Calculations on B2 NiMn (ε = +1.6% along [110], all other strain components zero) with MEAM (force field) (remark: without LO-TO splitting) yield a highest optical phonon frequency at Γ of 312 cm⁻¹.

With r²SCAN, we obtain for lithium silicofluoride (space group P$\bar{3}$1m) (same cell size and shape as Li$_{2}$TiF$_{6}$) an avg. NN distance r$_{NN}$ of 1.804 Å and a Si-site bond length averaged over the 6 nearest neighbours of 1.712 Å.

Calculations on TiGaAl (space group P-6m2) with PET-OMAD-S (machine-learned potential) yield an enthalpy of formation of -0.37 eV per atom.

With HSE06, we obtain for K$_{6}$B$_{2}$AsP$_{3}$ (space group P1) (remark: doubtful: it includes the strain energy of another functional's geometry) a formation energy referenced to the C2/c phases of K$_{3}$BP$_{2}$ and K$_{3}$BAs$_{2}$ of 0.172 meV per atom.

Calculations on Ti$_{6}$PtGa (space group Pm$\bar{3}$) with LDA (remark: doubtful: it includes the strain energy of another functional's geometry) yield an enthalpy of formation of -0.53 eV per atom.

With r2SCANh, we obtain for CaAgO2 (space group C2/m) a mean atomic volume of 13.3 A^3/atom.

With TM, we obtain for Nb$_{4}$Ta$_{3}$Mo$_{2}$ (space group P$\bar{3}$m1) (same cell size and shape as Nb$_{4}$W$_{3}$Mo$_{2}$) a density of electronic states g(E) within roughly 0.2 eV on either side of the Fermi level of 1.015 states/eV per atom.

With LDA, we obtain for Hf$_{2}$VSSe$_{5}$ (space group P3m1) (same cell size and shape as Hf$_{2}$SnSSe$_{5}$) a density of electronic states g(E) within roughly 0.2 eV on either side of the Fermi level of 0.374 states/eV per atom, a spin polarization near the Fermi level of 75.61 % and a largest atomic spin magnetic moment of 1.237 Bohr magnetons.

Calculations on rhombohedral elemental selenium (space group R$\bar{3}$) (under an applied pressure of 8 GPa) with r2SCAN+D3(BJ) yield a mean atomic volume of 21.3 A^3/atom. Experiment gives Se (R-3) at ambient pressure a volume of 27.51 Å³/atom (diffraction).

Calculations on monoclinic tungsten diphosphide (-3% [100] uniaxial strain) with HSEsol yield a calculated E$_{gap}$ of 0.00 eV. Measurements on unstrained WP2 (Cmc21) find a band gap of 0 eV (a metal, no gap).

With r²SCAN, we obtain for PdIrGe$_{2}$ (space group Pmc2$_{1}$) an enthalpy of formation of -0.41 eV per atom.

Calculations on AlInGa2P3As (space group Cm) with r²SCAN yield a highest Γ-point phonon frequency of the simulation cell of 439.1 cm⁻¹ and a formation energy referenced to the Fmm2 phases of In$_{2}$Ga$_{2}$P$_{3}$As and Al$_{2}$Ga$_{2}$P$_{3}$As of -1.527 meV per atom.